First-principles data

ordered Cd0.5Hg0.5Te (space group P3m1, no. 156); PET-OMat-S (machine-learned potential); mean atomic volume 36.7 Å³ per atom
ordered Si0.5Ge0.5C (space group P-4m2, no. 115); DFT (PBE); mean atomic volume 11.3 Å³ per atom
K2HgO2 (space group I4/mmm, no. 139); MACE-MPA-0 (machine-learned potential); mean atomic volume 22.7 Å³ per atom [expt.: volume = 21.47 Å³/atom (diffraction)]
Na4ZrCO6 (space group C2, no. 5); PET-MAD-S 1.6+D3(BJ) (machine-learned potential); mean atomic volume 13.8 Å³ per atom
Ti3Co2Si3 (space group Cmcm, no. 63); r2SCAN meta-GGA; mean atomic volume 13.4 Å³ per atom
BAl3N4 (space group Pm); PET-OMAD-S (machine-learned potential); mean atomic volume 9.3 Å³ per atom
Pb6Sn4Se3STe6 (space group C2); MACE-MPA-0 (machine-learned potential); mean atomic volume 32.1 Å³ per atom
FeNi4 (space group Immm, no. 71); MEAM (force field); mean atomic volume 11.2 Å³ per atom
Nb5SbO6 (space group I4/mmm, no. 139); MACE-MPA-0 (machine-learned potential); mean atomic volume 13.5 Å³ per atom
Na2In3Sn2Pb (space group Pmmm, no. 47); PET-OMat-S (machine-learned potential); mean atomic volume 27.3 Å³ per atom
Sb2Te3 (space group R-3m, no. 166); DFT-LDA; mean atomic volume 30.9 Å³ per atom [expt.: volume = 31.97 Å³/atom (302 K, diffraction)]
MgCd2HgSe4 (space group Pmm2); r2SCAN meta-GGA; mean atomic volume 28.3 Å³ per atom